formula, space group, system, experiment, theory, calculated smallest direct gap [eV]
InGaP2, No. 31, under biaxial strain of -1.5% in the (001) plane, "unstrained Ga0.5In0.5P (alloy, F-43m): band gap = 1.92 eV (298 K, totally disordered alloy, near 1:1 Ga:In)", optB88-vdW, 0.715
cubic cadmium peroxide, -, -, -, rSCAN, 1.915
Ga3P2As, No. 156, fixed Al3P2As cell, -, PBE0, 2.962
Cd6Se3TeS2, P2, -, -, r2SCAN, 0.533
SnGeSeTe, -, sheet, -, rev-vdW-DF2, 0.770
h-BN, P63/mmc, "+1.5% uniaxial strain along [1-100], other dimensions held", "BN (hexagonal (h-BN), P63/mmc): smallest direct gap = 6.45 eV (film, doped, 300 K, photocurrent excitation spectroscopy)", rVV10, 3.513
Cu2InGaO4, No. 164, under biaxial strain of +2.4% in the (0001) plane, -, r2SCAN+rVV10, 1.118
HfTi2O6, No. 5, -, -, HSE06, 5.385
In2GeHfO7, Cm, -, -, HSE06@PBE, 4.152
α-silicon nitride, -, at p = 1.5 GPa, "Si3N4 (P31c) at ambient pressure: optical gap = 5.6 eV (powder, diffuse reflectance edge)", PW91, 4.676
CaSrHf2O6, No. 123, at p = 2.5 GPa, -, optB88-vdW, 4.245
Al2SeS, -, "2D sheet, in-plane εxx = εyy = +1.5%", -, HSE06, 2.907
SrMgH4, No. 36, at p = 4 GPa, -, HSE06@PBE, 4.084
HfSiC2, No. 6, -, -, PBE, 0.564
Mg2CdPAs, No. 156, under biaxial strain of +2.4% in the (0001) plane, -, PBE0@PBE, 1.405
GST124 (GeSb2Te4), -, "2D sheet, fixed SnSb2Te4 cell", -, HSE03, 0.944
Ga3Al2N5, No. 119, -, "Al0.4Ga0.6N (alloy, wurtzite, P63mc): band gap = 4.22 eV (film, 295 K, optical transmission)", PBE+D3(BJ), 2.289
Ga5AlN6, P3m1, -, -, HSE06@PBE, 3.204
powellite (calcium molybdate), -, -, "band gap = 4.76 eV (single crystal, optical absorption edge)", HSE06@PBE, 5.197
Ga2PAs, No. 115, under biaxial strain of -0.5% in the (100) plane, "GaP0.5As0.5 (alloy, F-43m): smallest direct gap = 2.04 eV (polycrystal, 1e+17 carriers per cm³, 300 K, electroreflectance)", PBEsol, 1.078
β-zirconium nitride chloride, -, under biaxial strain of -4.5% in the (0001) plane, "unstrained ZrNCl (R-3m): smallest direct gap = 3.4 eV (at an unstated temperature, by optical absorption)", HSE06, 3.724
LaTa3O9, No. 12, "+2% strain along the [010] axis, no transverse cell relaxation", -, PBE0@PBE, 4.979
Hf4Sn3Ge, P-43m, -, -, HSE06, 0.324
spinel MgGa2O4, Fd-3m, "-3% biaxial strain in the (001) plane, other dimensions held", -, PBEsol, 3.682